We ran SevenNet-l3i5 (machine-learned potential) on ordered In$_{0.5}$Ga$_{0.5}$As$_{0.5}$Sb$_{0.5}$ [P3m1, #156] (under biaxial strain of -1.6% in the (10-10) plane) and found that its mean atomic volume is 29.7 Å3/atom.
When VNbO4 [P-421m] is calculated with DFT-PBE, the electronic density of states near the Fermi level (within about 0.4 eV) is 0.382 states/eV per atom, the near-E$_{F}$ spin polarization is 90.58 % and the largest single-site spin moment (m$_{max}$) is 1.651 μB.
When In3As2P [P3m1] is calculated with GFN1-xTB (tight binding), the bulk modulus is 57 GPa.
We ran DFT (LDA) on InAlSb2 [P-4m2] and found that its conduction-band effective mass is 0.04 mₑ.
We ran DFT-PBE on AgNiS$_{2}$Se$_{2}$ [P2/m, #10] and found that its mean atomic volume is 19.4 Å3/atom.
We ran DFT-PBEsol on Cd$_{5}$Se$_{5}$TeZn [Cm, #8] and found that its ⟨d$_{NN}$⟩ (Zn site, 4-fold coordination) is 2.478 Å.
We ran DFT-PBEsol on hexagonal tantalum disilicide and found that its electronic density of states near the Fermi level (within about 0.2 eV) is 0.349 states/eV per atom, its Voigt–Reuss–Hill shear modulus is 152.2 GPa, its VRH Young's modulus is 363.1 GPa, its energy per atom referenced to the MoSi$_{2}$-type structure is -73.66 meV/atom, its polycrystalline Poisson's ratio ν (Hill average) is 0.193 and its longitudinal wave speed c$_{L}$ in a polycrystal is 6.599 km s⁻¹. In the lab, it shows a shear modulus of 151 GPa (295 K, resonant ultrasound spectroscopy), a Young's modulus of 337 GPa (293 K) and a Poisson's ratio of 0.19 (295 K, resonant ultrasound spectroscopy).
We ran DFT (LDA) on ordered LaAl$_{0.5}$Ga$_{0.5}$O$_{3}$ [P4/mmm, #123] (remark: doubtful: it includes the strain energy of another functional's geometry) and found that its ΔE$_{f}$ is -3.29 eV atom⁻¹.
When O$_{6}$Si$_{2}$Ti [C222, #21] (under biaxial strain of +1.5% in the (001) plane) is calculated with DFT-PBEsol (remark: without LO-TO splitting), the highest Γ-point phonon frequency is 1131 cm-1.
When GeSiW [I4mm, #107] (+2% (001) biaxial strain, out-of-plane dimension fixed) is calculated with DFT-PBE, the calculated band gap E$_{g}$ is 0.00 eV.
When LiI (lithium iodide) [Fm-3m, #225] (at 3 GPa) is calculated with r2SCAN+SOC, the mean atomic volume is 24.4 Å3/atom. As measured, LiI (Fm-3m) at ambient pressure has a volume of 27.00 Å³/atom (diffraction).
We ran optB88-vdW on AuC$_{2}$GaMn$_{6}$ [P4/mmm, #123] (under biaxial strain of -0.5% in the (100) plane) and found that its N(E$_{F}$) is 0.733 states/eV per atom, its near-E$_{F}$ spin polarization is -37.42 % and its largest single-site spin moment (m$_{max}$) is 2.894 μB.
We ran DFT-PBE on ordered Ta$_{0.5}$Nb$_{0.5}$N [P-6m2, #187] (under biaxial strain of +2% in the (11-20) plane) and found that its electronic density of states near the Fermi level (within about 0.2 eV) is 0.190 states/eV per atom, its average band velocity magnitude at E$_{F}$ is 3.971 10⁵ m/s, its elastic strain energy is 16.89 meV/atom and its mean in-plane stress σ$_{∥}$ (positive = tensile) is 12.37 GPa.
When O$_{2}$SnZn [P4/nmm, #129] is calculated with rev-vdW-DF2, the conduction-band effective mass is 0.37 mₑ.
When WMoS2Se2 [Cm] (+0.75% biaxial strain in the (100) plane) is calculated with GFN1-xTB (tight binding) (remark: doubtful: it relaxed to a cell whose proportions differ from the given one's by over 8%), the mean atomic volume is 18.3 Å3/atom.
When ordered Hg$_{0.25}$Mg$_{0.75}$S$_{0.75}$Se$_{0.25}$ [P3m1, #156] is calculated with DFT-PBE, the lowest optical phonon frequency at Γ (imaginary shown as negative) is 30.53 cm-1.
We ran DFT (r2SCAN) on fluorite-type stannic oxide [Fm-3m, #225] and found that its ΔE$_{f}$ is -1.69 eV atom⁻¹. In the lab, SnO2 (tetragonal, P42/mnm) shows a formation enthalpy of -580.7 kJ/mol (298 K).
When As$_{4}$CMoTi$_{4}$ [P3m1, #156] is calculated with PET-OMat-S (machine-learned potential), the Voigt–Reuss–Hill shear modulus is 59.83 GPa, the VRH Young's modulus is 156.4 GPa, the second-order elastic constant C$_{11}$ is 177.7 GPa, the second-order elastic constant C$_{12}$ is 86.13 GPa, the second-order elastic constant C$_{13}$ is 116.0 GPa and the second-order elastic constant C$_{33}$ is 268.9 GPa.
We ran PBE+D3(BJ) on GaAl3O6 [R3] and found that its conduction-band effective mass is 0.38 mₑ.
When NbReS$_{2}$Te$_{2}$ [P-6m2, #187] is calculated with r2SCAN+rVV10, the calculated band gap E$_{g}$ is 0.00 eV.
When AgCl$_{2}$Cu [P3m1, #156] is calculated with DFT-PBE, the mean atomic volume is 23.2 Å3/atom.
We ran DFT-PBE on ScCuCr2S4 [P4/mmm] (at 2.5 GPa) and found that its largest single-site spin moment (m$_{max}$) is 0.858 μB.
We ran DFT (r2SCAN) on GeS$_{2}$Sc$_{2}$Te$_{2}$ [I-4m2, #119] and found that its ΔE$_{f}$ is -1.15 eV atom⁻¹.
We ran DFT-PBE on fcc palladium and found that its electronic density of states near the Fermi level (within about 0.2 eV) is 2.241 states/eV per atom, its average band velocity magnitude at E$_{F}$ is 2.782 10⁵ m/s, its Voigt–Reuss–Hill shear modulus is 46.71 GPa, its VRH Young's modulus is 128.4 GPa, its second-order elastic constant C$_{11}$ is 206.1 GPa and its second-order elastic constant C$_{12}$ is 153.2 GPa. As measured, it has a shear modulus of 44 GPa (fcc), a Young's modulus of 121 GPa (fcc, 293 K, dynamic), a C11 of 227 GPa (cubic, single crystal, 298 K, adiabatic) and a C12 of 176.1 GPa (0 K, low-temperature limit).